| Formula | Space group | System | observed | Method | Remark | Result |
|---|---|---|---|---|---|---|
| BN | Fmm2 | -1.2% isotropic strain within the (010) plane | BN (hexagonal layered, P63/mmc): smallest direct gap 6.36 eV (film, 300 K, photocurrent excitation spectroscopy) | GGA-PBEsol | - | calculated Eg^dir 4.530 eV |
| CoGeNiSi | Pm | -1% isotropic strain within the (001) plane | - | GGA-PBE | - | density of electronic states g(E) within roughly 0.4 eV on either side of the Fermi level 0.416 states/eV per atom; elastic strain energy 2.064 meV/atom; average in-plane stress (tensile positive) -2.649 GPa |
| CsCl-type LiAu | Pm-3m | - | - | GGA-PBE | - | density of electronic states g(E) within roughly 0.2 eV on either side of the Fermi level 0.239 states/eV per atom; mean carrier speed at the Fermi energy 11.11 10⁵ m/s |
| pyrite-type RuS₂ | - | +0.75% isotropic strain within the (001) plane | - | GGA-PBEsol | - | elastic strain energy 2.439 meV/atom; average in-plane stress (tensile positive) 3.620 GPa |
| InSe | - | ultrathin sheet, ε_biax = -1.5% in plane | - | HSE06@PBE | - | calculated Eg^dir 2.782 eV |
| MgO₄SnZn₂ | C2/m | - | - | SevenNet-0 (machine-learned potential) | - | E_f -1.48 eV atom⁻¹ |
| N₅Sc₃Y₂ | C2/m | -1.5% isotropic strain within the (001) plane | - | GGA-PBE | - | elastic strain energy 7.899 meV/atom; average in-plane stress (tensile positive) -6.425 GPa |
| In4AlN3P2 | R3m | - | - | GGA-PBE | - | density of electronic states g(E) within roughly 0.2 eV on either side of the Fermi level 0.074 states/eV per atom |
| SnSi3 | P-4m2 | +3.6% shear strain between [100] and [001] | - | PET-MAD-S 1.6 (machine-learned potential) | - | elastic strain energy 5.328 meV/atom; shearing stress 1.960 GPa |
| Al₅TaTi₂ | Pmm2 | - | - | revTPSS | doubtful: it includes the strain energy of another functional's geometry | E_f -0.36 eV atom⁻¹ |
| AsBiSTe₂ | R3m | - | - | PBE+D3(BJ) | - | C44 30.98 GPa; ν (Hill average) 0.235 |
| Cu₆Zn | R-3m | +1.5% isotropic strain within the (0001) plane | - | GGA-PBEsol | - | εzz (z normal to the (0001) plane) -1.020 % |
| C₃Si₂ | I-4m2 | [001] axis strained uniaxially by -1.2% | - | Tersoff (force field) | - | volume 9.3 Å^3/atom |
| CoHgO₂ | R3m | - | - | GGA-PBEsol | not the ground state | magnetic moment per atom 0.17 μB per atom |
| HfNTi | Cmmm | -1.5% [100] uniaxial strain, lateral dimensions fixed | - | SCAN | - | density of electronic states g(E) within roughly 0.2 eV on either side of the Fermi level 0.432 states/eV per atom |
| ordered Cs₀.₅Rb₀.₅ | P4/mmm | - | - | SCAN | doubtful: it relaxed to a cell whose proportions differ from the given one's by over 8% | density of electronic states g(E) within roughly 0.2 eV on either side of the Fermi level 1.007 states/eV per atom; mean carrier speed at the Fermi energy 5.224 10⁵ m/s |